SiC (space group R-3m), -0.8% uniaxial strain along [11-20]; SevenNet-l3i5 (machine-learned potential); volume: 11.3 Å^3/atom [expt.: unstrained SiC (R3m): volume = 10.33 Å³/atom (diffraction)]
monoclinic Al4Ni3 (space group C2/m); EAM (force field); volume: 13.9 Å^3/atom
monoclinic Bi4PO4I (space group C2/m), -0.75% biaxial strain in the (001) plane; SevenNet-l3i5 (machine-learned potential); volume: 20.3 Å^3/atom
cuprite (cuprous oxide), +2.4% biaxial strain in the (110) plane; PBEsol+D3(BJ); volume: 12.4 Å^3/atom [expt.: unstrained Cu2O (Pn-3m): volume = 12.97 Å³/atom (diffraction)]
α-SnS (space group Pnma), +1% uniaxial strain along [001]; rev-vdW-DF2; volume: 24.7 Å^3/atom [expt.: unstrained SnS (Pnma): volume = 24.54 Å³/atom (diffraction)]
SnGeS2Te2 (space group Pm), at 1.5 GPa; PBE+D3(BJ); volume: 23.6 Å^3/atom
NiAs-type manganese selenide (space group P63/mmc); PBE; volume: 19.2 Å^3/atom [expt.: MnSe (P63mc): volume = 24.70 Å³/atom (diffraction)]
rhombohedral InScO3 (space group R3c); PBE; volume: 12.7 Å^3/atom